When rhombohedral F3Lu2N2Tb (#166) is calculated with the learned potential PET-OMat, at its own relaxed structure and not DFT's, the volume V after geometry optimisation with a machine-learned force field is 13.65 Å^3/atom, the MLIP formation energy (MLIP-relaxed structures) is -2.820 eV per atom and the ML-potential decomposition energy (negative if stable, all structures relaxed with the same potential) is 185 meV/atom.

We ran the learned potential PET-OMATPES, at its own relaxed structure and not DFT's on Pb2FeI2F4 (I4/mmm) and found that its volume V after geometry optimisation with a machine-learned force field is 22.99 Å^3/atom, its MLIP formation energy (MLIP-relaxed structures) is -1.813 eV per atom and its ML-potential decomposition energy (negative if stable, all structures relaxed with the same potential) is 97 meV/atom.

We ran the learned potential PET-OMATPES, at its own relaxed structure and not DFT's on hexagonal H6Ni2Zr (#191) and found that its volume V after geometry optimisation with a machine-learned force field is 6.76 Å^3/atom, its MLIP formation energy (MLIP-relaxed structures) is -0.197 eV per atom and its ML-potential decomposition energy (negative if stable, all structures relaxed with the same potential) is 73 meV/atom.

When rhombohedral B2Ba2FeN4 (#166) is calculated with the learned potential PET-OMATPES, at its own relaxed structure and not DFT's, the volume V after geometry optimisation with a machine-learned force field is 16.25 Å^3/atom, the MLIP formation energy (MLIP-relaxed structures) is -0.598 eV per atom and the ML-potential decomposition energy (negative if stable, all structures relaxed with the same potential) is 471 meV/atom.

We ran the learned potential PET-OMATPES, at its own relaxed structure and not DFT's on monoclinic MnO6Re2 (#12) and found that its volume V after geometry optimisation with a machine-learned force field is 10.83 Å^3/atom, its MLIP formation energy (MLIP-relaxed structures) is -1.701 eV per atom and its ML-potential decomposition energy (negative if stable, all structures relaxed with the same potential) is 0.0 meV/atom.

Measurements on Cr2O4Si (Fddd) find a volume of 10.89 Å³/atom (diffraction). When orthorhombic Cr2O4Si (#70) is calculated with the learned potential PET-OMATPES, at its own relaxed structure and not DFT's, the volume V after geometry optimisation with a machine-learned force field is 11.23 Å^3/atom, the MLIP formation energy (MLIP-relaxed structures) is -2.342 eV per atom and the ML-potential decomposition energy (negative if stable, all structures relaxed with the same potential) is 124 meV/atom.

We ran the learned potential PET-MAD, at its own relaxed structure and not DFT's on monoclinic Na2O9Pd4 (#8) and found that its volume V after geometry optimisation with a machine-learned force field is 13.55 Å^3/atom, its MLIP formation energy (MLIP-relaxed structures) is -0.750 eV per atom and its ML-potential decomposition energy (negative if stable, all structures relaxed with the same potential) is 59 meV/atom.

We ran the learned potential PET-MAD, at its own relaxed structure and not DFT's on orthorhombic MgSe3Zr (#70) and found that its volume V after geometry optimisation with a machine-learned force field is 24.28 Å^3/atom, its MLIP formation energy (MLIP-relaxed structures) is -1.496 eV per atom and its ML-potential decomposition energy (negative if stable, all structures relaxed with the same potential) is 39 meV/atom.

We ran the learned potential PET-MAD, at its own relaxed structure and not DFT's on monoclinic As2F7Rb (#15) and found that its volume V after geometry optimisation with a machine-learned force field is 16.50 Å^3/atom, its MLIP formation energy (MLIP-relaxed structures) is -2.431 eV per atom and its ML-potential decomposition energy (negative if stable, all structures relaxed with the same potential) is 34 meV/atom.

When monoclinic AgF4Xe (#14) is calculated with the learned potential PET-MAD, at its own relaxed structure and not DFT's, the volume V after geometry optimisation with a machine-learned force field is 17.45 Å^3/atom, the MLIP formation energy (MLIP-relaxed structures) is -0.906 eV per atom and the ML-potential decomposition energy (negative if stable, all structures relaxed with the same potential) is 40 meV/atom.

We ran the learned potential PET-MAD, at its own relaxed structure and not DFT's on MgOsAs2O6 (P312) and found that its volume V after geometry optimisation with a machine-learned force field is 17.94 Å^3/atom, its MLIP formation energy (MLIP-relaxed structures) is -1.454 eV per atom and its ML-potential decomposition energy (negative if stable, all structures relaxed with the same potential) is 148 meV/atom.

When cubic B2BiNdRh6 (#225) is calculated with the learned potential PET-OMat, at its own relaxed structure and not DFT's, the volume V after geometry optimisation with a machine-learned force field is 15.19 Å^3/atom, the MLIP formation energy (MLIP-relaxed structures) is -0.404 eV per atom and the ML-potential decomposition energy (negative if stable, all structures relaxed with the same potential) is 63 meV/atom.

When FeThN2 (P4/nmm) is calculated with the learned potential PET-OMATPES, at its own relaxed structure and not DFT's, the volume V after geometry optimisation with a machine-learned force field is 16.25 Å^3/atom, the MLIP formation energy (MLIP-relaxed structures) is -0.972 eV per atom and the ML-potential decomposition energy (negative if stable, all structures relaxed with the same potential) is 160 meV/atom.

When Au2SbTe3 (R-3) is calculated with the learned potential PET-MAD, at its own relaxed structure and not DFT's, the volume V after geometry optimisation with a machine-learned force field is 27.33 Å^3/atom, the MLIP formation energy (MLIP-relaxed structures) is -0.013 eV per atom and the ML-potential decomposition energy (negative if stable, all structures relaxed with the same potential) is 100 meV/atom.

When hexagonal BN3Re (#186) is calculated with the learned potential PET-MAD, at its own relaxed structure and not DFT's, the volume V after geometry optimisation with a machine-learned force field is 7.98 Å^3/atom, the MLIP formation energy (MLIP-relaxed structures) is -0.211 eV per atom and the ML-potential decomposition energy (negative if stable, all structures relaxed with the same potential) is 378 meV/atom.

We ran the learned potential PET-MAD, at its own relaxed structure and not DFT's on TaNF (R-3m) and found that its volume V after geometry optimisation with a machine-learned force field is 12.26 Å^3/atom, its MLIP formation energy (MLIP-relaxed structures) is -1.784 eV per atom and its ML-potential decomposition energy (negative if stable, all structures relaxed with the same potential) is 388 meV/atom.

We ran the learned potential PET-OMATPES, at its own relaxed structure and not DFT's on Co2TiTl (Fm-3m) and found that its volume V after geometry optimisation with a machine-learned force field is 14.27 Å^3/atom, its MLIP formation energy (MLIP-relaxed structures) is 0.015 eV per atom and its ML-potential decomposition energy (negative if stable, all structures relaxed with the same potential) is 225 meV/atom.

We ran the learned potential PET-MAD, at its own relaxed structure and not DFT's on Tl6Au5Te6 (P-1) and found that its volume V after geometry optimisation with a machine-learned force field is 32.32 Å^3/atom, its MLIP formation energy (MLIP-relaxed structures) is -0.270 eV per atom and its ML-potential decomposition energy (negative if stable, all structures relaxed with the same potential) is 3 meV/atom.

When HfBeZn (Immm) is calculated with the learned potential PET-MAD, at its own relaxed structure and not DFT's, the volume V after geometry optimisation with a machine-learned force field is 14.64 Å^3/atom, the MLIP formation energy (MLIP-relaxed structures) is -0.242 eV per atom and the ML-potential decomposition energy (negative if stable, all structures relaxed with the same potential) is 20 meV/atom.

When trigonal La2O9U2 (#164) is calculated with the learned potential PET-OMATPES, at its own relaxed structure and not DFT's, the volume V after geometry optimisation with a machine-learned force field is 13.91 Å^3/atom, the MLIP formation energy (MLIP-relaxed structures) is -3.530 eV per atom and the ML-potential decomposition energy (negative if stable, all structures relaxed with the same potential) is 32 meV/atom.

We ran the learned potential PET-MAD, at its own relaxed structure and not DFT's on tetragonal AsNPaRh (#129) and found that its volume V after geometry optimisation with a machine-learned force field is 16.00 Å^3/atom, its MLIP formation energy (MLIP-relaxed structures) is -1.481 eV per atom and its ML-potential decomposition energy (negative if stable, all structures relaxed with the same potential) is 19 meV/atom.

When tetragonal FePdTe (#129) is calculated with the learned potential PET-OMATPES, at its own relaxed structure and not DFT's, the volume V after geometry optimisation with a machine-learned force field is 19.01 Å^3/atom, the MLIP formation energy (MLIP-relaxed structures) is -0.003 eV per atom and the ML-potential decomposition energy (negative if stable, all structures relaxed with the same potential) is 254 meV/atom.

When hexagonal Al2Ni6Si (#189) is calculated with the learned potential PET-OMATPES, at its own relaxed structure and not DFT's, the volume V after geometry optimisation with a machine-learned force field is 11.13 Å^3/atom, the MLIP formation energy (MLIP-relaxed structures) is -0.460 eV per atom and the ML-potential decomposition energy (negative if stable, all structures relaxed with the same potential) is 60 meV/atom.

When trigonal C2CdN2Ni (#157) is calculated with the learned potential PET-OMATPES, at its own relaxed structure and not DFT's, the volume V after geometry optimisation with a machine-learned force field is 13.81 Å^3/atom.

We ran the learned potential PET-MAD, at its own relaxed structure and not DFT's on tetragonal Ag2PdPtZn4 (#123) and found that its volume V after geometry optimisation with a machine-learned force field is 14.69 Å^3/atom, its MLIP formation energy (MLIP-relaxed structures) is -0.326 eV per atom and its ML-potential decomposition energy (negative if stable, all structures relaxed with the same potential) is 38 meV/atom.

We ran the learned potential PET-OMATPES, at its own relaxed structure and not DFT's on hexagonal Hf7Ni4Sn3 (#194) and found that its volume V after geometry optimisation with a machine-learned force field is 18.40 Å^3/atom, its MLIP formation energy (MLIP-relaxed structures) is -0.341 eV per atom and its ML-potential decomposition energy (negative if stable, all structures relaxed with the same potential) is 200 meV/atom.

When hexagonal C4IN3Rb2 (#187) is calculated with the learned potential PET-MAD, at its own relaxed structure and not DFT's, the volume V after geometry optimisation with a machine-learned force field is 20.02 Å^3/atom, the MLIP formation energy (MLIP-relaxed structures) is -0.308 eV per atom and the ML-potential decomposition energy (negative if stable, all structures relaxed with the same potential) is 189 meV/atom.

When CsCd2AlTe4 (P2) is calculated with the learned potential PET-MAD, at its own relaxed structure and not DFT's, the volume V after geometry optimisation with a machine-learned force field is 43.29 Å^3/atom, the MLIP formation energy (MLIP-relaxed structures) is -0.742 eV per atom and the ML-potential decomposition energy (negative if stable, all structures relaxed with the same potential) is 66 meV/atom.

As measured, Fe2O3 (R-3c) has a volume of 10.04 Å³/atom (diffraction) and a formation enthalpy of -824.2 kJ/mol. We ran the learned potential PET-OMATPES, at its own relaxed structure and not DFT's on triclinic Fe2O3 (#2) and found that its volume V after geometry optimisation with a machine-learned force field is 10.93 Å^3/atom, its MLIP formation energy (MLIP-relaxed structures) is -1.483 eV per atom and its ML-potential decomposition energy (negative if stable, all structures relaxed with the same potential) is 33 meV/atom.

When tetragonal BaC2N2Ni (#141) is calculated with the learned potential PET-OMATPES, at its own relaxed structure and not DFT's, the volume V after geometry optimisation with a machine-learned force field is 17.92 Å^3/atom, the MLIP formation energy (MLIP-relaxed structures) is -0.222 eV per atom and the ML-potential decomposition energy (negative if stable, all structures relaxed with the same potential) is 425 meV/atom.

When trigonal CaLaNaSb2 (#156) is calculated with the learned potential PET-MAD, at its own relaxed structure and not DFT's, the volume V after geometry optimisation with a machine-learned force field is 33.56 Å^3/atom, the MLIP formation energy (MLIP-relaxed structures) is -1.127 eV per atom and the ML-potential decomposition energy (negative if stable, all structures relaxed with the same potential) is 63 meV/atom.

We ran the learned potential PET-MAD, at its own relaxed structure and not DFT's on orthorhombic F7InLu2 (#35) and found that its volume V after geometry optimisation with a machine-learned force field is 16.55 Å^3/atom, its MLIP formation energy (MLIP-relaxed structures) is -3.871 eV per atom and its ML-potential decomposition energy (negative if stable, all structures relaxed with the same potential) is 33 meV/atom.